First-principles data

crystal & space group & system & lab value & theory & remark & result \\
\hline
SrNiO2 & Cmcm & - & - & rVV10+U & - & DOS within ~0.4 eV of E_F 0.241 states/eV per atom; spin polarisation in the vicinity of the Fermi level -17.91 %; maximum local spin moment 1.170 Bohr magnetons \\
nickel oxide (NiO) & R-3m & neutral O vacancy defect, 28-atom host supercell & undoped NiO (R-3m): band gap 4.0 eV (powder, O K-edge x-ray emission and absorption) & PBE & - & computed largest gap near E_F 0.520 eV; computed E_gap (HOMO-LUMO) 0.520 eV \\
Hf3ZrS2Se4Te2 & - & nanosheet & - & HSEsol & doubtful: it includes the strain energy of another functional's geometry & mixing enthalpy ΔH_mix with respect to Hf2SSe2Te and Zr2SSe2Te in the same 2D structure -0.036 meV per atom \\
(10-10)-oriented ZrOs2 surface & P63/mmc & film thickness 9.0 Å & - & r²SCAN & - & work function Φ 3.98 eV \\
MoAl5 & P6322 & Ga substituting for Al (site 2 of 3), substituted fraction x = 1/30 & - & PBEsol & - & substitutional energy 0.31 eV \\
Ti3Cr2N5 & C2/m & - & - & r²SCAN & - & mean atomic volume 9.2 A^3/atom \\
gamma′-Fe3PdN & - & - & - & WC & - & computed energy band gap 0.00 eV \\
AgCu4Al5 & C2/m & neutral Cu vacancy defect (12-fold site), 30-atom supercell, referenced to the pure elements & - & PBE & - & energy of formation 0.63 eV \\
MoReS4 & Pmma & - & - & PBE & doubtful: it includes the strain energy of another functional's geometry & E_form -0.57 eV atom⁻¹ \\
ordered Hf0.6Zr0.4S2 & C2/m & nanosheet, 1 layer thick & - & r2SCAN+D3(BJ) & - & energy of cleavage 0.33 J m-2 \\
ordered MgS0.5Te0.5 & P3m1 & neutral Te vacancy defect (site 1 of 2), 32-atom host supercell & - & PBEsol & - & mean outward displacement of first-shell atoms from the defect site 0.036 Å; max. displacement of host atoms 1.494 Å \\
molybdenum diselenide (MoSe2) & - & nanosheet & - & HSE06 & - & computed largest gap near E_F 1.903 eV; computed E_gap (HOMO-LUMO) 1.903 eV \\